| Formula | Space group | System | experimental value | Functional | Remark | Result |
|---|---|---|---|---|---|---|
| NaBe4As3 | P4/mmm | - | - | HSE06 | - | calculated lowest direct bandgap 1.604 eV; hole conductivity effective mass (directional harmonic mean) 0.296 mₑ |
| Ni₇Hg | Fm3̄m | - | - | r2SCAN | doubtful | K0 190 GPa |
| KTlO | C2/m | ε_[100] = -0.8%, uniaxial | unstrained KTlO (C2/m): volume 23.41 Å³/atom (diffraction) | vdW-DF | - | average volume per atom 25.6 Å³/atom |
| AgIn₃As₂S₂ | P4̄m2 | - | - | BEEF-vdW | - | frequency of the lowest Γ-point optical mode (negative values denote imaginary frequencies) 34.73 cm^-1 |